Computed values

Compound  Space group  Case  Method  Volume [Å³ per atom]  experiment
Hg2GeSiAs4  C2, monoclinic  -  PET-OMAD-S (machine-learned potential)  24.5  -
Sc4CSeS2  Imma, orthorhombic  Imma ordering, 46% unlike pairs  PET-OMAD-S (machine-learned potential)  16.6  -
Co6Cu2FeNi  Amm2, orthorhombic  -  EAM (force field)  11.3  -
V4N3  R-3m, rhombohedral  -  GFN1-xTB (tight binding)  9.0  -
Sr2RhAl  R3m, rhombohedral  -  DFT (LDA)  30.7  -
CoPd7Pt  Imm2, orthorhombic  FM  DFT-PBEsol  14.2  -
NaNbS2  P-6m2, hexagonal  -1% (0001) biaxial strain  DFT-PBEsol  17.3  unstrained NaNbS2 (P63/mmc): volume 17.81 Å³/atom (diffraction)
InAl3As2P2  P3m1, trigonal  -  GFN1-xTB (tight binding)  22.7  -
C54H58Si2  P-1  -  PET-OMAD-S+D3(BJ) (machine-learned potential)  8.8  volume 9.40 Å³/atom (90 K, diffraction)
Sr3Mg2Ag2As4  P-3m1, trigonal  -  DFT-PBEsol  24.4  -
TaNbZn4Tl2  P4/mmm, tetragonal  +0.5% (110) biaxial strain  PET-OMat-S (machine-learned potential)  17.8  -
Ni3CuAl2  P3m1  +1.2% biaxial strain in the (11-20) plane  HISS  12.0  -
Ga2AlB2As5  Cm, monoclinic  -0.5% (010) biaxial strain  MACE-MPA-0 (machine-learned potential)  19.3  -
BaMg2LaNi  P4/mmm, tetragonal  -  SevenNet-l3i5 (machine-learned potential)  31.1  -
ordered Ga0.8Al0.2P  I-4m2, tetragonal  -  GFN1-xTB (tight binding)  22.3  -
NbW5Mo  Fmm2  +2.25% biaxial strain in the (001) plane  DFT (r2SCAN)  16.5  -